Simulation summary

orthorhombic SrRhBi2 [Immm, no. 71] was studied in r2SCAN, where its shear modulus equals 23 GPa and its Young's modulus equals 61 GPa.
Within r2SCAN, tetragonal LuNi2Ge2 [I4/mmm, no. 139] is found to have a shear modulus of 51 GPa and a Young's modulus of 135 GPa.
orthorhombic Y2Ni2In [Cmmm, no. 65] was studied in r2SCAN, where its shear modulus equals 40 GPa and its Young's modulus equals 103 GPa.
Within r2SCAN, tetragonal SrZnAsF [P4/nmm, no. 129] is found to have a shear modulus of 34 GPa and a Young's modulus of 87 GPa.
tetragonal CaMg8Pd4 [I4/mmm, no. 139] was studied in r2SCAN, where its shear modulus equals 29 GPa and its Young's modulus equals 77 GPa.
CeHf7O16 [P-1] was studied in r2SCAN, where its shear modulus equals 85 GPa and its Young's modulus equals 224 GPa.
Within r2SCAN+rVV10, tetragonal ordered Zr0.2Ti0.8Be [P4/mmm, no. 123] is found to have a shear modulus of 80 GPa and a Young's modulus of 199 GPa.
Mn2Co3Si [Cmmm] was studied in r2SCAN, where its shear modulus equals 123 GPa and its Young's modulus equals 310 GPa.
Within r2SCAN, monoclinic Pt5B2 [C2/c, no. 15] is found to have a shear modulus of 34 GPa and a Young's modulus of 98 GPa.
Within r2SCAN, monoclinic Au7CdAl2 [P21, no. 4] is found to have a shear modulus of 26 GPa and a Young's modulus of 72 GPa.
tetragonal Ba2Cr3As2O2 [I4/mmm, no. 139] was studied in r2SCAN+rVV10, where its shear modulus equals 47 GPa and its Young's modulus equals 117 GPa.
Within r2SCAN, triclinic Ag2CdGeTe3Se [P1, no. 1] is found to have a shear modulus of 14 GPa and a Young's modulus of 38 GPa.
monoclinic Li3Cr2VO6 [C2/m, no. 12] was studied in r2SCAN+U, where its shear modulus equals 82 GPa and its Young's modulus equals 205 GPa.
Within r2SCAN+rVV10, La3AlCl3 [Pm-3m] is found to have a shear modulus of 28 GPa and a Young's modulus of 70 GPa.
rhombohedral ordered Sr0.8Ca0.2O [R-3m, no. 166] was studied in r2SCAN, where its shear modulus equals 62 GPa and its Young's modulus equals 154 GPa.
orthorhombic thulium manganite [Pnma, no. 62] was studied in r2SCAN, where its shear modulus equals 83 GPa and its Young's modulus equals 215 GPa.
tetragonal Li2SrP2 [I4/mmm, no. 139] was studied in r2SCAN, where its shear modulus equals 46 GPa and its Young's modulus equals 106 GPa.
YMg2Rh3 [P-3m1] was studied in r2SCAN, where its shear modulus equals 54 GPa and its Young's modulus equals 141 GPa.
orthorhombic BaMg2Pt [Cmcm, no. 63] was studied in r2SCAN+rVV10, where its shear modulus equals 22 GPa and its Young's modulus equals 55 GPa.
Within LDA, zinc blende indium(III) antimonide [F-43m, no. 216] is found to have a shear modulus of 22 GPa and a Young's modulus of 58 GPa. In experiments on it, the shear modulus is 22.1 GPa (isotropic average of measured elastic constants) and the Young's modulus is 61.9 GPa (zincblende, isotropic polycrystal average).
Within r2SCAN+rVV10, TaGa [Cmcm] is found to have a shear modulus of 82 GPa and a Young's modulus of 214 GPa.
Within r2SCAN+U, triclinic Y7Mn8SiTe8O48 [P1, no. 1] is found to have a shear modulus of 64 GPa and a Young's modulus of 167 GPa.
monoclinic Ba2Cu2HfS5 [C2/m, no. 12] was studied in r2SCAN, where its shear modulus equals 34 GPa and its Young's modulus equals 85 GPa.
monoclinic TlBi [P21/m, no. 11] was studied in r2SCAN+rVV10, where its shear modulus equals 9 GPa and its Young's modulus equals 25 GPa.
orthorhombic Hf3Zr6O [Cmc21, no. 36] was studied in r2SCAN, where its shear modulus equals 60 GPa and its Young's modulus equals 152 GPa.
hexagonal Zn18NbW17N36 [P-6m2, no. 187] was studied in r2SCAN, where its shear modulus equals 121 GPa and its Young's modulus equals 319 GPa.
Within r2SCAN, tetragonal ZnGaAlSe4 [I-4, no. 82] is found to have a shear modulus of 28 GPa and a Young's modulus of 69 GPa.
Within r2SCAN, BeGeAs2 [I-42d] is found to have a shear modulus of 58 GPa and a Young's modulus of 140 GPa.
Within r2SCAN, tetragonal CoGa3 [P42/mnm, no. 136] is found to have a shear modulus of 71 GPa and a Young's modulus of 176 GPa.
Within r2SCAN, orthorhombic TaMoB2 [Amm2, no. 38] is found to have a shear modulus of 210 GPa and a Young's modulus of 514 GPa.
Within r2SCAN+U, orthorhombic Sc2GaVO6 [Ibca, no. 73] is found to have a shear modulus of 81 GPa and a Young's modulus of 214 GPa.
monoclinic SrV4O8 [C2/m, no. 12] was studied in r2SCAN+U, where its shear modulus equals 40 GPa and its Young's modulus equals 104 GPa.